First-principles data

| Formula | Symmetry | System | Theory | Remark | Result | measured |
|---|---|---|---|---|---|---|
| B2 AlRu | Pm-3m | - | PBEsol | - | mean density of states in a window of roughly ±0.2 eV centred on EF 0.780 states/eV per atom; ⟨vF⟩ 5.647 10⁵ m/s; Voigt–Reuss–Hill shear modulus 115.1 GPa; VRH Young's modulus 293.9 GPa; C11 338.0 GPa; C12 160.0 GPa | shear modulus = 106 GPa (polycrystal, experimental column of Table 8), Young's modulus = 267 GPa (B2) |
| PtCoO2 | R-3m | - | WC | doubtful | mean density of states in a window of roughly ±0.2 eV centred on EF 0.154 states/eV per atom; ⟨vF⟩ 6.765 10⁵ m/s | - |
| VGeSi | F222 | +1.6% biaxial strain in the (010) plane | revPBE | - | mean density of states in a window of roughly ±0.2 eV centred on EF 0.677 states/eV per atom | - |
| ZrTi2N3 | P-3m1 | uniaxial strain ε = -0.75% along [0001] | rev-vdW-DF2 | - | mean density of states in a window of roughly ±0.2 eV centred on EF 0.364 states/eV per atom; total energy per atom referenced to zero strain 0.587 meV atom⁻¹; stress along the uniaxial loading direction (positive for tension) -2.583 GPa | - |
| ZrSnTe | P4/nmm | - | r2SCAN | doubtful | mean density of states in a window of roughly ±0.2 eV centred on EF 0.187 states/eV per atom | - |
| Cu3FeSb2 | P4mm | - | PBE | - | mean density of states in a window of roughly ±0.2 eV centred on EF 0.556 states/eV per atom; spin polarisation near the Fermi level -40.50 %; max. atomic spin moment ms 2.618 μ_B | - |
| PdFe | P4/mmm | keeping the NiFe lattice | PBE | - | mean density of states in a window of roughly ±0.2 eV centred on EF 0.539 states/eV per atom; ⟨vF⟩ 5.277 10⁵ m/s; spin polarisation near the Fermi level -33.87 %; max. atomic spin moment ms 2.644 μ_B | unstrained PdFe (alloy, Fm-3m): ordered moment = 2.95 μB (for Fe, neutron diffuse scattering) |
| Ni2Cu3 | C2/m | - | LDA (VWN) | doubtful | mean density of states in a window of roughly ±0.2 eV centred on EF 0.720 states/eV per atom | - |
| CrPtS4 | P2/m | +3% (100) biaxial strain, out-of-plane dimension fixed | rVV10 | - | mean density of states in a window of roughly ±0.2 eV centred on EF 0.452 states/eV per atom; spin polarisation near the Fermi level 37.78 %; max. atomic spin moment ms 2.453 μ_B; total energy per atom referenced to zero strain 18.50 meV atom⁻¹; ⟨σ∥⟩ (tension positive) 5.068 GPa | - |
| δ-tungsten mononitride | - | uniaxial strain ε = +1.5% along [11-20] | PBEsol | - | mean density of states in a window of roughly ±0.2 eV centred on EF 0.489 states/eV per atom; ⟨vF⟩ 7.252 10⁵ m/s; total energy per atom referenced to zero strain 3.705 meV atom⁻¹; stress along the uniaxial loading direction (positive for tension) 8.154 GPa | - |
| indium metal | I4_1/amd | - | PBEsol | - | mean density of states in a window of roughly ±0.2 eV centred on EF 0.529 states/eV per atom; ⟨vF⟩ 13.21 10⁵ m/s | - |
| AuIn2 | Fm-3m | - | PBEsol | - | mean density of states in a window of roughly ±0.2 eV centred on EF 0.349 states/eV per atom; ⟨vF⟩ 11.32 10⁵ m/s; melting temperature Tm 736.3 K | melting point = 817 K |
| CuS | P42/mmc | -1.5% uniaxial strain along [110] | PBE+D4 | - | mean density of states in a window of roughly ±0.2 eV centred on EF 0.385 states/eV per atom; ⟨vF⟩ 6.271 10⁵ m/s; total energy per atom referenced to zero strain -0.041 meV atom⁻¹; stress along the uniaxial loading direction (positive for tension) 0.053 GPa | - |
| copper | - | - | optB88-vdW | - | mean density of states in a window of roughly ±0.2 eV centred on EF 0.296 states/eV per atom; ⟨vF⟩ 11.18 10⁵ m/s; Voigt–Reuss–Hill shear modulus 47.66 GPa; VRH Young's modulus 128.4 GPa; C11 174.1 GPa; C12 123.3 GPa | shear modulus = 48 GPa (fcc), Young's modulus = 123 GPa (fcc), C11 = 168.4 GPa (single crystal, 300 K), C12 = 122.1 GPa (single crystal, 298 K) |
| TaSTe | P-6m2 | - | rVV10 | - | mean density of states in a window of roughly ±0.2 eV centred on EF 1.164 states/eV per atom | - |
| ZrRuSi2 | Pmc2_1 | - | PBE | - | mean density of states in a window of roughly ±0.2 eV centred on EF 0.468 states/eV per atom | - |
| ordered Hf0.25Zr0.25Ti0.5N | R3m | +3% (0001) biaxial strain | r2SCAN | - | mean density of states in a window of roughly ±0.2 eV centred on EF 0.361 states/eV per atom | - |
| Cs5Ag3 | P3m1 | - | r²SCAN+D4 | - | mean density of states in a window of roughly ±0.2 eV centred on EF 0.655 states/eV per atom | - |
| Nb2CoGaS2 | Pm | - | PBE | - | mean density of states in a window of roughly ±0.2 eV centred on EF 0.427 states/eV per atom | - |
| SbVAs2F2 | P-6m2 | -4.5% (0001) biaxial strain, out-of-plane dimension fixed | vdW-DF-cx | - | mean density of states in a window of roughly ±0.2 eV centred on EF 0.431 states/eV per atom | - |
| ordered Ge0.2Sn0.8 | R-3m | - | PBEsol | - | mean density of states in a window of roughly ±0.2 eV centred on EF 0.078 states/eV per atom | - |
| TaWTe4 | P-6m2 | -3% (0001) biaxial strain | r2SCAN | - | mean density of states in a window of roughly ±0.2 eV centred on EF 0.597 states/eV per atom | - |
| Y2TiCoO6 | Fm-3m | - | PBEsol | - | mean density of states in a window of roughly ±0.2 eV centred on EF 0.250 states/eV per atom; spin polarisation near the Fermi level 77.95 %; max. atomic spin moment ms 0.740 μ_B | - |
| PbCdSe2 | P-6m2 | - | LDA | doubtful | mean density of states in a window of roughly ±0.2 eV centred on EF 0.049 states/eV per atom | - |